First-principles data

## InGa2B3N6 (P3m1, no. 156), at a pressure of 4.5 GPa
HSE06@PBE results
theoretical minimum vertical band gap: 1.677 eV

## antifluorite sodium sulphide (Fm-3m, no. 225)
HSE06@PBE results
theoretical minimum vertical band gap: 3.387 eV

## HfTiO4 (P-421m), -1.2% biaxial strain in the (001) plane
r²SCAN results
theoretical minimum vertical band gap: 2.910 eV

## CuGa5S8 (P-42m, no. 111)
LDA results
theoretical minimum vertical band gap: 1.037 eV

## NaCl-type thallium(I) iodide
GW (G0W0@PBE) results
theoretical minimum vertical band gap: 3.299 eV
experimental value: TlI (Cmcm): band gap 2.8 eV

## aluminium selenide (R3, no. 146), (0001)-plane biaxial strain: +0.75%
PBE0@PBE results
theoretical minimum vertical band gap: 2.679 eV
experimental value: unstrained Al2Se3 (wurtzite, P63mc): band gap 3.1 eV (298 K)

## ordered In0.5Al0.5N (P3m1, no. 156), constrained to the GaAlN2 lattice
r²SCAN results
theoretical minimum vertical band gap: 1.036 eV
experimental value: In0.5Al0.5N (alloy, wurtzite, P63mc): optical gap 2.56 eV (film, sputtered on sapphire, degenerate n-type 10^20-10^21 cm-3, Burstein-Moss shifted)

## Hf3SiO8 (C2/m, no. 12), (010)-plane biaxial strain: -1%
HSE06@PBE results
theoretical minimum vertical band gap: 4.546 eV

## Al3PAs2 (P3m1, no. 156), constrained to the Ga3PAs2 lattice
r2SCAN+D3(BJ) results
theoretical minimum vertical band gap: 2.543 eV

## ordered Rb0.5K0.5CaF3 (Fm-3m, no. 225), under uniaxial strain of +1% in the [001] direction
AM05 results
theoretical minimum vertical band gap: 6.465 eV

## ordered Si0.5Ge0.5 (P3m1, no. 156), under uniaxial strain of -0.5% in the [1-100] direction
GFN1-xTB (tight binding) results
theoretical minimum vertical band gap: 1.194 eV

## beta-zinc pyrovanadate (C2/m, no. 12), under uniaxial strain of -2.4% in the [100] direction
rSCAN results
theoretical minimum vertical band gap: 2.393 eV

## Sc2MgO4 (R3m, no. 160)
r²SCAN results
theoretical minimum vertical band gap: 3.816 eV

## ordered AlP0.5As0.5 (R3m, no. 160), ε_biax = +2% in the (0001) plane, all other strains zero
HSE06@PBE results
theoretical minimum vertical band gap: 2.716 eV

## Mg4CBr4 (I4/mmm, no. 139)
GLLB-SC results
theoretical minimum vertical band gap: 2.732 eV

## ordered Ge0.9Si0.1 (I-4m2, no. 119)
GGA-PBEsol results
theoretical minimum vertical band gap: 0.230 eV

## AlB2N3 (Imm2, no. 44), +0.75% shear deformation between [010] and [001]
HSE06@PBE results
theoretical minimum vertical band gap: 4.728 eV

## ordered ScGa0.5Al0.5O3 (R3, no. 146), constrained to the Sc2InAlO6 lattice
HSE03 results
theoretical minimum vertical band gap: 4.997 eV

## Na2MgF4 (I4/mmm, no. 139)
GW (G0W0@PBE) results
theoretical minimum vertical band gap: 10.32 eV

## calcium magnesium tungstate (Fm-3m, no. 225)
HSE06 results
theoretical minimum vertical band gap: 4.108 eV

## Pb2MgSe2Te (P-3m1), +0.8% uniaxial strain along [0001]
HSE06@PBE results
theoretical minimum vertical band gap: 1.254 eV

## gamma-Si3N4 (Fd-3m), -0.8% biaxial strain in the (110) plane
BLYP results
theoretical minimum vertical band gap: 3.537 eV
experimental value: unstrained Si3N4 (c (cubic), Fd-3m): band gap 4.8 eV

## LaYAl2O6 (R32, no. 155), (0001)-plane biaxial strain: +1%
GGA-PBE results
theoretical minimum vertical band gap: 4.559 eV

## ordered Cd0.5Zn0.5Se (P3m1, no. 156)
mBJ results
theoretical minimum vertical band gap: 2.171 eV
experimental value: Cd0.5Zn0.5Se (alloy, F-43m): band gap 2.1 eV (experimental value quoted from Adachi's 2009 compilation)